First-principles data

YAlO3 (R32), at 4 GPa / r2SCAN / volume per atom: 11.1 Å³ per atom [measured: YAlO3 (P63/mmc) at ambient pressure: volume = 12.34 Å³/atom (diffraction)]
Sc6Ni7Tl8Ga8 (Fm-3m, #225) / PBE / cell length a: 12.82 Å
Ta4N (Pm-3m) / WC / theoretical bandgap energy: 0.00 eV
Nb4GeC3 (P-43m, #215) / LDA / ρ: 6.358 g/cm3 / mean distance to the closest neighbouring atom: 2.132 Å / cell length a: 5.006 Å / Nb-site bond length averaged over the 4 nearest neighbours: 2.187 Å